## Cd3 Hg1 Te4 (space group P4̄3m)
r2SCAN results
volume: 35.3 Å³ per atom

## Ga4PAs2Sb (space group I-4)
SevenNet-0+D3(BJ) (machine-learned potential) results
volume: 23.2 Å³ per atom

## Ge1 Sn1 (space group P4/nmm)
BLYP results
volume: 26.2 Å³ per atom

## Li2 Si1 Sr1 Te4 (space group I222)
HSE06 results
volume: 30.0 Å³ per atom

## As4 Mg2 Pb1 Sn3 (space group Pm)
HSE06 results
volume: 24.8 Å³ per atom

## Co2 La1 Rh1 (space group R3̄m)
HSE06 results
volume: 20.0 Å³ per atom

## Zr3S2Se4 (space group R3), -2% uniaxial strain along [0001]
GFN1-xTB (tight binding) results
remark: doubtful: it relaxed to a cell whose proportions differ from the given one's by over 8%
volume: 23.3 Å³ per atom

## Y2IrAgC (space group P4/mmm)
PBEsol results
volume: 18.8 Å³ per atom

## Ag2 Lu2 S1 Se3 (space group Cm), at a pressure of 2 GPa
r2SCAN results
volume: 23.5 Å³ per atom

## Ga3BNP3 (space group Cm)
r2SCAN+SOC results
volume: 15.8 Å³ per atom

## Ag1 La1 Si1 (space group I4₁md), biaxial ε_∥ = -2.4%, (001) plane
PBEsol results
volume: 22.3 Å³ per atom

## Al8 Cd1 Mg1 Sr2 (space group Immm)
HSE06 results
volume: 22.5 Å³ per atom

## Ag1 Ga1 Sr1 Zn1 (space group Cm)
r2SCAN results
volume: 23.7 Å³ per atom

## Ce1 H1 S1 (space group P6₃/mmc)
PET-OMat-S (machine-learned potential) results
volume: 16.8 Å³ per atom

## Ba1 Ge3 Pt1 (space group I4mm)
PET-MAD-S 1.6 (machine-learned potential) results
volume: 21.6 Å³ per atom
expt.: volume 21.31 Å³/atom (293 K, diffraction)

## Ag1 Al1 Mg2 S4 (space group I4̄2m)
LDA results
volume: 21.3 Å³ per atom

## Ag1 Na1 Se1 (space group F4̄3m)
PET-OMat-S (machine-learned potential) results
volume: 23.6 Å³ per atom

## Al2 Ga1 N3 (space group I4/mmm), biaxial ε_∥ = -2.4%, (001) plane
PET-OMat-S (machine-learned potential) results
volume: 8.6 Å³ per atom

## Al1 Cu2 Ni1 (space group F4̄3m)
SevenNet-0 (machine-learned potential) results
volume: 12.0 Å³ per atom

## La2 Nb1 Ru6 Ta3 (space group I4mm)
r2SCAN results
volume: 18.1 Å³ per atom

## Ba1 Br1 Ca2 I5 (space group Cm)
r2SCAN results
volume: 44.5 Å³ per atom

## Ti6WO12 (space group R-3)
HISS results
volume: 10.5 Å³ per atom

## Au3 Rh1 (space group Pm3̄m)
r2SCAN results
volume: 16.6 Å³ per atom

## Lu3As2Bi (space group P-3m1)
rev-vdW-DF2 results
volume: 24.9 Å³ per atom

## Ni2 Ti1 (space group Cmcm), +1% axial strain in the [010] direction
PBEsol results
volume: 12.0 Å³ per atom

## Hf1 O6 Sc1 Ta1 (space group P4₂nm), +1.5% axial strain in the [100] direction
r2SCAN results
volume: 12.1 Å³ per atom

## Al6 Co1 Zn2 (space group P6̄2m)
SCAN results
volume: 14.6 Å³ per atom

## Hf3ZrN4 (space group Cmmm)
HSE06 results
volume: 11.6 Å³ per atom

## Co3 V1 (space group Pm3̄m)
PBEsol results
volume: 10.4 Å³ per atom
expt.: Co3 V1 (P6/mmm): volume 11.21 Å³/atom (diffraction)

## TaFePtPd (space group I-4m2), -2% biaxial strain in the (001) plane
HSEsol results
volume: 14.3 Å³ per atom

## NaGaAs (space group C2/m), -3% biaxial strain in the (001) plane
HSE06 results
volume: 22.7 Å³ per atom

## S1 Sb1 Te1 (space group P1̄)
LDA results
volume: 27.3 Å³ per atom